Calculated properties

Formula, Symmetry, System, Method, Volume [Å³ per atom], experimental value
Na4TiS4 (sodium titanium sulfide), I-42m, -, HSE, 28, -
BaZnAsH, P4/nmm, -, r²SCAN, 21, -
LiCdGa intermetallic, Pnma, -, GGA-PBEsol, 17, -
ScTi3CN3, Pm-3m, -, r²SCAN, 10, -
Sr5Cu6ThO12 (strontium copper thorium oxide), P4/mmm, -, r²SCAN+rVV10, 14, -
Li2PbSn2 intermetallic, Cmmm, -, r²SCAN, 23, -
K3SbS4, I-43m, -, r²SCAN+rVV10, 28, K3SbS4 (Cmc21): volume = 29.12 Å³/atom (diffraction)
Sr5Mg13N12 (strontium magnesium nitride), P-62m, no spin, r²SCAN+rVV10, 14, -
LiNiMn2O6 (lithium nickel manganese oxide), R3, -, r²SCAN+U, 9, -
KYCu2O4 (potassium yttrium copper oxide), P4/mmm, -, r²SCAN, 13, -
BaPd2P4 (barium palladium phosphide), I4/mmm, -, r²SCAN, 20, -
YAl3B2 (yttrium aluminum boride), P6/mmm, -, GGA-PBEsol, 14, -